HSE06 run on Ta6FeP2 (P-62m), [1-100]–[11-20] shear strain: +3.38% finished: density of electronic states g(E) within roughly 0.2 eV on either side of the Fermi level = 0.534 states/eV per atom, strain energy per atom = 5.901 meV/atom, σ_shear = 3.695 GPa
HISS run on NbZrSTe3 (P3m1), keeping the NbPtSTe3 lattice finished: calculated Eg = 0.00 eV
mBEEF run on Mg4CuGa (I422), at 8 GPa finished: reflectivity at 589 nm = 79.34 %, refractive index at 589 nm = 1.890, extinction coefficient κ (λ = 589 nm) = 5.315, refractive index at 193 nm = 0.377, extinction coefficient κ (λ = 193 nm) = 1.759
MGGAC run on HNiOF (R3m), parallel magnetic moments finished: magnetization M = 0.50 μ_B/atom
PBEsol+D3 run on SrGeF (R-3m) finished: ΔEf = -2.38 eV/atom
HSE06 run on Ru6BSi2 (P-62m) finished: calculated Eg = 0.00 eV
r2SCAN run on Sc2Ag2Cu2InSn (P-4m2) (remark: doubtful: the k-mesh, or the interpolation on it, may be too coarse) finished: unit-cell parameter a = 4.669 angstrom, lattice parameter c = 6.511 angstrom
TASK run on PdTeBr (C2/m) finished: calculated Eg = 0.71 eV
PBEsol run on Ta5Bi (Cmmm), keeping the Zr5Bi lattice finished: calculated Eg = 0.00 eV
WC run on Ag2Ni (P-3m1) finished: volume = 14.7 Å³/atom
r2SCAN0 run on Ba2GeTe3 (P-3m1) finished: calculated direct band gap = 2.695 eV
PET-MAD-S 1.6 (machine-learned potential) run on AgGaTe2 (Amm2), -2.4% uniaxial strain along [010] finished: volume = 31.1 Å³/atom; vs experiment: unstrained AgGaTe2 (I-42d): volume 29.51 Å³/atom (diffraction)
SCAN run on CsAlTe2 (C2/c) finished: volume = 41.4 Å³/atom
r2SCAN run on La4IrSeS2 (P2/m), uniaxial [001] strain of +1.2% finished: longest La bond length in the first coordination shell = 3.111 angstrom, avg. transverse strain εT = -0.330 %
LDA run on In2AlN2As (P3m1) finished: density of electronic states g(E) within roughly 0.4 eV on either side of the Fermi level = 0.262 states/eV per atom
HSE06+D3(BJ) run on C20H16Br4FeS8Se8 (P-1), under biaxial strain of -0.8% in the (010) plane finished: magnetization M = 0.09 μ_B/atom